Simulation summary

Al$_{3}$CuPtTi [Amm2] by PET-OMat-S (machine-learned potential) => formation energy -0.5 eV/atom
Al$_{2}$GaSb$_{2}$As [Cm], substitutional Ge impurity at the Al site (Ge$_\text{Al}$), substituted fraction x = 1/10 by r2SCAN (remark: doubtful) => energy of substitution 1.4 eV
CuAgMg$_{2}$As$_{2}$ [P$\bar{4}$m2], substitutional Ge impurity at the As site (Ge$_\text{As}$), substituted fraction x = 1/8 by PET-OMat-S (machine-learned potential) => energy of substitution 0.6 eV
Ru$_{2}$VTa (110) [P4/mmm], 4.1 Å slab by PET-MAD-S 1.6 (machine-learned potential) => surface energy γ 2.8 J/m2
ZnMg$_{2}$O$_{3}$ [P$\bar{3}$m1], substitutional In impurity at the Mg site (In$_\text{Mg}$) (site 3 of 3), substituted fraction x = 1/16 by r2SCAN (remark: doubtful) => energy of substitution 5.2 eV
AlSc$_{2}$YN$_{4}$ [Pmmm] by r2SCAN => reciprocal of the direction-averaged inverse hole effective mass 0.391 m_0
Mo$_{2}$WNb$_{2}$ (110) [C2/m], 8.5 Å slab by PBE => density of electronic states g(E) within roughly 0.2 eV on either side of the Fermi level 0.845 states/eV per atom
ordered Mg$_{0.25}$Zn$_{0.75}$O [Pm$\bar{3}$m], neutral Zn antisite on the Mg site (Zn$_\text{Mg}$), vs. pure elements, 32 atoms/cell by PBEsol => E$_{form}$ 3.0 eV
Al$_{8}$CuPtW$_{2}$ [P4/mmm], neutral Pt antisite on the Al site (Pt$_\text{Al}$), periodic cell with 24 atoms by r2SCAN => mean radial displacement of the defect's first coordination shell (positive outward) -0.050 angstrom, maximum host-atom displacement 0.177 angstrom
VTiGe$_{2}$ [Imm2] by PBEsol => lattice constant a 3.173 angstrom, lattice parameter b 7.943 angstrom, unit-cell parameter c 4.718 angstrom, ρ 6.817 g/cm3, average nearest-neighbor distance ⟨d$_{NN}$⟩ 2.583 angstrom, shortest nearest-neighbor distance 2.562 angstrom
Co$_{12}$IrPd$_{3}$ [P$\bar{6}$m2] by PBEsol => formation energy 0.1 eV/atom
ordered Sn$_{0.2}$Ge$_{0.8}$Se$_{0.2}$Te$_{0.8}$ [Cm], substitutional I impurity at the Te site (I$_\text{Te}$) (site 4 of 4), substituted fraction x = 1/12 by r2SCAN+rVV10 => lattice constant a 7.227 angstrom, lattice parameter b 4.152 angstrom, unit-cell parameter c 18.28 angstrom, mean dopant-site bond length (CN = 3) 3.075 angstrom, volume change per atom -0.078 %
Ti3CN2 [P-3m1], neutral N vacancy, 24-atom cell, from the pure elements by PET-OMAD-S (machine-learned potential) => E$_{form}$ 3.1 eV
diamond-cubic Ge by PBEsol => density of electronic states g(E) within roughly 0.2 eV on either side of the Fermi level 0.019 states/eV per atom
Co$_{2}$ThSi$_{2}$ [I4/mmm] by PBEsol => bulk modulus B$_{0}$ 164 GPa
rock-salt MgSe by HSE06 => calculated E$_{g}$ 2.7 eV [lab value: MgSe (zinc blende, F-43m): band gap = 4.05 eV (300 K)]
NiPdFeMn (110) [Pmm2], 6.4 Å slab by LDA (remark: doubtful: it includes the strain energy of another functional's geometry) => surface energy γ 2.3 J/m2
Rh$_{6}$LuLaB$_{4}$ [P6/mmm] by PBE => calculated E$_{g}$ 0.0 eV
antifluorite Mg$_{2}$Ge, substitutional In impurity at the Mg site (In$_\text{Mg}$), substituted fraction x = 1/16 by PBE (remark: doubtful) => energy of substitution 0.8 eV
V$_{2}$PbO$_{6}$ [C2/m], sheet, thickness of 2 layers by rev-vdW-DF2 => cleavage energy 0.7 J/m2
PbSiGe$_{3}$C$_{5}$ [R3m] by PBEsol => ρ 6.703 g/cm3, average nearest-neighbor distance ⟨d$_{NN}$⟩ 1.968 angstrom, lattice constant a 3.290 angstrom, unit-cell parameter c 40.69 angstrom, average distance from Si to its 4 nearest neighbors 1.959 angstrom, average distance from Ge to its 4 nearest neighbors 1.996 angstrom
AgAl6 [C2/m], neutral Ag-on-Al antisite (next to 2 Ag and 10 Al), 28-atom cell by PBEsol => density of electronic states g(E) within roughly 0.4 eV on either side of the Fermi level 0.411 states/eV per atom
Al$_{3}$Cu$_{2}$Ag [P2/m], neutral missing Ag atom (v$_\text{Ag}$), vs. pure elements, 36 atoms/cell by PBEsol => E$_{form}$ 0.7 eV
ordered Cd$_{0.5}$Mg$_{0.5}$S$_{0.5}$Se$_{0.5}$ [P3m1], substitutional In impurity at the Cd site (In$_\text{Cd}$), substituted fraction x = 1/9 by PBE => lattice constant a 4.247 angstrom, unit-cell parameter c 6.841 angstrom, mean dopant-site bond length (CN = 4) 2.678 angstrom, volume change per atom 1.068 %
YGdN$_{2}$ (110) [P4/mmm], 7.3 Å slab by PBEsol => total magnetic moment per atom 1.7 μB per atom
SnHfSe$_{2}$Te$_{2}$ [Pm] by rev-vdW-DF2 => V/N 29 A^3/atom
NiMnP [P$\bar{6}$2m], substitutional Se impurity at the P site (Se$_\text{P}$) (next to 3 Mn and 6 Ni), x_Se = 16.7% by PBEsol => density of electronic states g(E) within roughly 0.4 eV on either side of the Fermi level 0.689 states/eV per atom, spin polarization around the Fermi energy -40.52 %, cell spin magnetic moment 13.04 μ_B, max. atomic spin moment m$_{s}$ 2.264 μ_B
thortveitite-type Mg$_{2}$As$_{2}$O$_{7}$ (110), 15.5 Å slab by MACE-MPA-0 (machine-learned potential) (remark: doubtful: the cells may differ in a second way, such as a distortion that only some of them made, so their differences needn't come from the stated change) => surface energy γ 0.5 J/m2
ZnHg$_{2}$Te$_{3}$ (010) [Imm2], 20.6 Å slab by r2SCAN => calculated direct gap E$_{g}$,dir 0.665 eV
body-centered cubic W by PBE => V/N 16 A^3/atom [lab value: volume = 15.85 Å³/atom (298 K, diffraction)]
Al$_{3}$Ru$_{2}$ [I4/mmm], substitutional Ga impurity at the Al site (Ga$_\text{Al}$) (next to 6 Al and 8 Ru), substituted fraction x = 1/15 by MACE-MPA-0 (machine-learned potential) => energy of substitution 0.7 eV
MnPSe$_{3}$ [C2/m] by rVV10 (remark: not the ground state) => density of electronic states g(E) within roughly 0.2 eV on either side of the Fermi level 0.312 states/eV per atom, spin polarization around the Fermi energy 31.36 %, max. atomic spin moment m$_{s}$ 4.194 μ_B [lab value: MnPSe3 (R-3): ordered moment = 3.6 μB (for Mn, 1.5 K, neutron powder diffraction)]